First-principles data

crystal	space group	system	functional	remark	result	measured
ZrCo$_{2}$	Fd$\bar{3}$m, no. 227	-	GGA-PBEsol	-	volume 13 Å³/atom	volume = 13.89 Å³/atom (diffraction)
Al$_{4}$HfZrC$_{5}$	R3m, no. 160	(0001) in-plane biaxial strain of +1.2%	GGA-PBEsol	-	volume 12 Å³/atom	-
Tl$_{4}$Ga$_{4}$SSe$_{7}$	Pm, no. 6	(001) in-plane biaxial strain of +2%	rev-vdW-DF2	-	lattice constant a 6.990 angstrom; b lattice parameter 4.009 angstrom; lattice parameter c 16.05 angstrom; ρ 6.208 g/cm³; ⟨d$_{NN}$⟩ 2.553 angstrom; shortest S–X distance (X in the first shell) 2.627 angstrom	-
Ta$_{2}$Mo$_{3}$C$_{5}$	P$\bar{6}$m2, no. 187	-	SevenNet-l3i5 (machine-learned potential)	-	volume 11 Å³/atom	-
LiPbH$_{3}$	Pm$\bar{3}$m, no. 221	with the lattice vectors of LiBaH$_{3}$	HSE	-	theoretical minimum direct band gap 2.525 eV	-
SrMgTi$_{2}$O$_{6}$	I4mm, no. 107	-	GGA-PBE	-	ρ 3.744 g/cm³; ⟨d$_{NN}$⟩ 1.943 angstrom; lattice constant a 5.342 angstrom; lattice parameter c 9.440 angstrom; average distance from the Mg site to its 12 nearest neighbors 2.712 angstrom	-
Zr$_{3}$SiC$_{4}$	P$\bar{4}$3m, no. 215	-	SevenNet-l3i5 (machine-learned potential)	without LO-TO splitting	highest-frequency Γ mode without LO–TO splitting 734 1/cm	-
Hg$_{2}$Mg$_{3}$S$_{2}$Se$_{3}$	R3m, no. 160	-	r²SCAN	doubtful: it includes the strain energy of another functional's geometry	ΔH$_{f}$ -1.0 eV/atom	-